Q: What does PBEsol give for Cs₂O₈IBr (space group I4̄m2, No. 119) (biaxially strained by +1% in the (001) plane)?
A: The total energy per atom referenced to zero strain is 0.349 meV atom⁻¹ and the average in-plane stress (tensile positive) is 0.257 GPa.

Q: What does mTASK give for SrCaAgSb (space group F4̄3m, No. 216) (remark: doubtful)?
A: The electron band mass is 0.18 mₑ.

Q: What does r²SCAN+D3(BJ) give for TeS2 (space group C2) (+1.2% biaxial strain in the (100) plane)?
A: The average volume per atom is 27 Å^3/atom.

Q: What does PBEsol give for TaNi2Ge3 (space group P4/mmm)?
A: The average volume per atom is 14 Å^3/atom.

Measurements on MgCO3 (R-3c) find a thermal conductivity of 5.83 W/(m K) (magnesite), a thermal conductivity of 7.95 W/(m K) (polycrystal, 99% dense, 308 K, measured on a machined disk) and a thermal conductivity of 5.84 W/(m K) (magnesite, 293 K).
Task: estimate the r²SCAN result for magnesite (MgCO3) (space group R-3c).
Answer: minimum optical phonon frequency ω_min at the Γ point (imaginary modes negative) 222.7 cm^-1, Tr(κL)/3 at 300 K 18.39 W/m·K, lattice contribution to the thermal conductivity normal to the c axis at 300 K 18.42 W/m·K, c-axis lattice thermal conductivity at 300 K 18.31 W/m·K and mean κ_lat of the monoisotopic crystal at T = 300 K 18.88 W/m·K

Task: estimate the WC result for MgHg₂Te₃ (space group Cmc2₁, No. 36).
Answer: B0 42 GPa

Task: estimate the r²SCAN result for BaSr₂CaO₄ (space group Cmmm, No. 65) (biaxially strained by -0.8% in the (001) plane).
Answer: lattice parameter a 7.273 angstrom, length of lattice vector b 10.25 angstrom, c 3.662 angstrom, mass per unit volume 5.067 g/cm3, mean nearest-neighbor separation 2.516 angstrom and shortest bond length from Ba to its first coordination sphere 2.672 angstrom

Task: estimate the PBEsol result for CuIn₄AlS₈ (space group P4̄2m, No. 111) (remark: doubtful).
Answer: directionally averaged hole effective mass (harmonic mean) 1.899 mₑ

Task: estimate the PBEsol result for LiBaP (space group Cmcm, No. 63).
Answer: B0 43 GPa

Task: estimate the rev-vdW-DF2 result for BaSi (space group Imma, No. 74) (constrained to the BaAl lattice).
Answer: electronic density of states near the Fermi level (within about 0.2 eV) 0.352 states/eV per atom and mean Fermi velocity ⟨vF⟩ 4.818 10⁵ m/s

Q: What does r²SCAN give for BaLaAgS₃ (space group Cmcm, No. 63) (+3% axial strain along [001] at fixed cross-section)?
A: The total energy per atom referenced to zero strain is 5.903 meV atom⁻¹ and the uniaxial normal stress (compression negative) is 2.279 GPa.

Q: What does r²SCAN give for Cd₂YAsO₆ (space group R3, No. 146)?
A: The minimum optical phonon frequency ω_min at the Γ point (imaginary modes negative) is 80.55 cm^-1, the average electronic part of the relative permittivity is 4.316, the direction-averaged n(0) is 2.077 and the birefringence Δn (ne − no) is -0.055.

Q: What does PBEsol give for Al4GaN3O3 (space group Pmm2)?
A: The electron band mass is 0.34 mₑ.

Experimentally, SrCuO2 (Cmcm) at ambient pressure has a highest zone-centre phonon of 580 cm⁻¹ (single crystal, polarized far-infrared reflectivity fit).
Task: estimate the PET-MAD-S 1.6 (machine-learned potential) result for SrCuO₂ (space group Cmcm, No. 63) (at 5 gigapascals) (remark: without LO-TO splitting).
Answer: ω_max(Γ) 601 cm^-1

Task: estimate the r²SCAN result for V₂ZnCu (space group P4mm, No. 99).
Answer: electronic density of states near the Fermi level (within about 0.2 eV) 0.907 states/eV per atom, mean Fermi velocity ⟨vF⟩ 3.490 10⁵ m/s, direction-averaged Drude plasma frequency 5.074 eV, ωp (basal plane) 5.844 eV, c-axis Drude plasma frequency 2.990 eV and directionally averaged resistivity–mean free path product 7.657 10⁻¹⁶ Ω m²

Task: estimate the HSE12s result for InGa₅BP₇ (space group R3m, No. 160) (constrained to the InGa₅BAs₇ lattice).
Answer: theoretical minimum vertical band gap 0.610 eV